Simulation summary

When SrCo2V2O8 (strontium cobalt vanadate) (space group No. 110) is calculated with r²SCAN+U, the energy of formation is -2.31 eV per atom.
We ran r²SCAN+rVV10 on lithium beryllium iodide (Li2BeI4) (space group No. 121) and found that its energy of formation is -1.05 eV per atom.
When intermetallic Ti2Ga (space group No. 194) is calculated with DFT-r2SCAN, the energy of formation is -0.46 eV per atom. In the lab, it shows a formation enthalpy of -117 kJ/mol (powder, 298 K, direct synthesis calorimetry).
We ran DFT-r2SCAN on titanium germanide (Ti3Ge2) (space group No. 127) and found that its energy of formation is -0.70 eV per atom.
We ran r²SCAN+rVV10 on Sc2TeSe2 (space group Immm) and found that its energy of formation is -1.76 eV per atom.
We ran r²SCAN+U on Mn4OF6 (space group No. 137) and found that its energy of formation is -2.77 eV per atom.
When SrLaNiRuO6 (space group No. 7) is calculated with DFT-r2SCAN, the energy of formation is -2.32 eV per atom.
We ran r²SCAN+rVV10 on delafossite silver indium oxide (space group No. 166) and found that its energy of formation is -1.27 eV per atom.
We ran r²SCAN+rVV10 on Pt3Te2 (space group R32) and found that its energy of formation is -0.24 eV per atom.
When IrSi2 (space group Fm-3m) is calculated with DFT-r2SCAN, the energy of formation is -0.53 eV per atom.
When shandite-type Ni3In2Se2 is calculated with DFT-r2SCAN, the energy of formation is -0.36 eV per atom.
We ran DFT-r2SCAN on PbSiF6 (lead fluosilicate) (space group No. 166) and found that its energy of formation is -3.15 eV per atom.
We ran r²SCAN+rVV10 on lanthanum tin selenide (La2SnSe) (space group No. 166) and found that its energy of formation is -1.58 eV per atom.
When yttrium cobalt boride (YCo2B2) (space group No. 139) is calculated with DFT-r2SCAN, the energy of formation is -0.53 eV per atom.
When CsCO2N4 (space group No. 2) is calculated with DFT-r2SCAN, the energy of formation is -0.18 eV per atom.
We ran DFT-HSE06 on cesium palladium rhodium selenide (Cs2Pd2RhSe4) (space group No. 69) and found that its energy of formation is -0.88 eV per atom.
When AlPS4 (aluminium thiophosphate) (space group No. 112) is calculated with r²SCAN+rVV10, the energy of formation is -0.69 eV per atom.
When Sr2CeO4 (distrontium cerium oxide) (space group No. 55) is calculated with r²SCAN+U, the energy of formation is -3.42 eV per atom.
When SnSiTe3 (space group No. 162) is calculated with DFT-r2SCAN, the energy of formation is -0.19 eV per atom.
When xenotime-type scandium orthoarsenate is calculated with DFT-r2SCAN, the energy of formation is -2.47 eV per atom.
When CdAlSbTe (space group No. 160) is calculated with r²SCAN+rVV10, the energy of formation is -0.36 eV per atom.
We ran DFT-r2SCAN on beta-niobium subnitride (space group No. 162) and found that its energy of formation is -1.05 eV per atom. In the lab, it shows a formation enthalpy of -255.6 kJ/mol (298.15 K, combustion bomb calorimetry).
We ran DFT-r2SCAN on intermetallic Y4Co3Ga16 (space group No. 123) and found that its energy of formation is -0.51 eV per atom.
When cesium rubidium gold arsenide (Cs2RbAu3As2) (space group No. 166) is calculated with r²SCAN+rVV10, the energy of formation is -0.55 eV per atom.